Formula, Symmetry, Case, Method, Remark, Result, lab value
CoCsS2, Immm, -1.2% uniaxial strain along [001], r2SCAN, -, lattice parameter along the a axis 5.383 Å; lattice constant b 7.230 Å; lattice constant c 12.00 Å; mass density 3.641 g/cm³; ⟨d_NN⟩ 2.534 Å; minimum distance from Cs to its nearest neighbors 3.482 Å, -
GeP6Si2Zn3, C2, -, r2SCAN+SOC, -, directional harmonic mean hole mass ⟨1/m_h*⟩⁻¹ 0.273 m0; alloy formation enthalpy from the P-4m2 parent compounds ZnGeP2 and ZnSiP2 -0.536 meV atom⁻¹, -
Co2LaLuSi2, Imma, +1.2% uniaxial strain along [100], PET-OMat-S (machine-learned potential), doubtful: it relaxed to a cell whose proportions differ from the given one's by over 8%, lowest optical phonon frequency at Γ (imaginary shown as negative) 82.18 cm-1, -
ZrCuAg2, I-4m2, on the lattice of ZrAuAg2, r2SCAN, -, density of states within about 0.2 eV of the Fermi energy 0.692 states/eV per atom; mean carrier speed at the Fermi energy 4.017 10⁵ m/s; intraband plasma frequency ω_p (isotropic average) 4.350 eV; free-carrier plasma energy in the ab plane 4.697 eV; unscreened plasma frequency along c 3.554 eV; (ρλ)_avg over directions 12.31 10⁻¹⁶ Ω m², -
CsKBr2, Fm-3m, -, HSE06+BSE, -, n_BSE(589 nm) 1.905, -
Mg2OS3Zr, Cm, -, PBEsol, -, incompressibility 26 GPa, -
Cd3Sn2Te5, C2/m, -, r2SCAN, -, enthalpy of formation -0.35 eV/atom, -
AsScTeY, R3m, -, PET-OMat-S (machine-learned potential), without LO-TO splitting, highest Γ-point phonon frequency 231 cm-1, -
TiClI3, P63mc, at 6 GPa, LDA, -, volume 28.6 Å³/atom, -
CrO4Pb2, I4/mmm, on the lattice of Ba2CrO4, SevenNet-l3i5 (machine-learned potential), without LO-TO splitting, highest Γ-point phonon frequency 471 cm-1, -
HfMo4Se9Te, P3m1, -, r2SCAN+rVV10, doubtful: two programs disagree under rVV10, lattice constant c 31.88 Å, -
CuFr2I6Mo, Fm-3m, at 1 GPa, PBEsol, not the ground state, theoretical band gap 0.00 eV, -
In7N2P4As, R3m, -, r2SCAN, -, lattice parameter along the a axis 4.014 Å; lattice constant c 69.38 Å; mass density 5.304 g/cm³; ⟨d_NN⟩ 2.398 Å; minimum distance from P to its nearest neighbors 2.502 Å; d_max from P to its first coordination shell 2.551 Å, -
Cd3MgSeTe3, P3m1, -1.5% uniaxial strain along [11-20], PBEsol, without LO-TO splitting, highest Γ-point phonon frequency 265 cm-1, -
Bi2In2O3S3, P1, -, r2SCAN+D3(BJ), -, average electron effective mass 0.47 m0, -
ReS3TeV, P3m1, -, optB88-vdW, -, volume 20.1 Å³/atom, -
TiS, P63/mmc, -, HISS, -, volume 14.3 Å³/atom, volume 15.18 Å³/atom (diffraction)
S3TaTeW, P3m1, -, GW (G0W0 from PBE), -, theoretical band gap 0.00 eV, -
GeInO3, P-31m, -, LDA, -, elastic stiffness coefficient c33 147.3 GPa; elastic stiffness coefficient c44 31.52 GPa; ν_VRH 0.327; longitudinal wave velocity of the polycrystalline aggregate 5.658 km s⁻¹; transverse sound velocity v_t of the polycrystalline aggregate 2.871 km s⁻¹; θ_D from the mean sound velocity 395.5 K, -
GeIrLa, P4/nmm, -, PBEsol, -, volume 21.3 Å³/atom, -
Ti2HfSb, P4/mmm, on the lattice of Ti2NbSb, r2SCAN, -, theoretical band gap 0.00 eV, -
Heusler Co2ScSn, -, -, HSE06, -, density of states within about 0.2 eV of the Fermi energy 0.494 states/eV per atom; near-E_F spin polarization -56.35 %; maximum local spin moment 1.797 μ_B, "ordered moment 0.55 μB (for Co, magnetization at 5 K)"
TlHgRhI6, P312, -, r2SCAN, -, directional harmonic mean hole mass ⟨1/m_h*⟩⁻¹ 0.821 m0, -
CsKLi4Rb2Te4, I4mm, -, r2SCAN, -, "lowest optical phonon frequency at Γ (imaginary shown as negative) 52.97 cm-1; orientationally averaged electronic relative permittivity ε_r,∞ 4.145; zero-frequency electronic refractive index (directional average) 2.036; birefringence (n_e − n_o) -0.071", -
Cl6PbRbSb, P312, at 0.5 GPa, HSE06, -, theoretical band gap 3.82 eV, -
Lu2SnSe, R-3m, -, r2SCAN, -, density of states within about 0.2 eV of the Fermi energy 0.254 states/eV per atom; mean carrier speed at the Fermi energy 5.448 10⁵ m/s; Hill shear modulus 36.02 GPa; aggregate Young's modulus Y (VRH) 90.68 GPa; elastic stiffness coefficient c11 95.97 GPa; elastic stiffness coefficient c12 39.64 GPa, -
MgHfO3, R-3, -, MS0, doubtful, directional harmonic mean hole mass ⟨1/m_h*⟩⁻¹ 2.136 m0, -
GeNbSi5Ta2, C2, -, r2SCAN, -, EPC constant λ 0.416; electron mean free path at 300 K 7.321 nm, -
GaOY3, Pm-3m, -, HSE06, -, lowest optical phonon frequency at Γ (imaginary shown as negative) 105.2 cm-1, -
AuKPRb, P21/m, -, DD-PBE0, -, theoretical band gap 1.75 eV, -
BaCa2PSb, P4mm, -, PBEsol, without LO-TO splitting, highest Γ-point phonon frequency 324 cm-1, -
W2Co, Cmmm, -, PET-OMat-S (machine-learned potential), -, volume 14.3 Å³/atom, -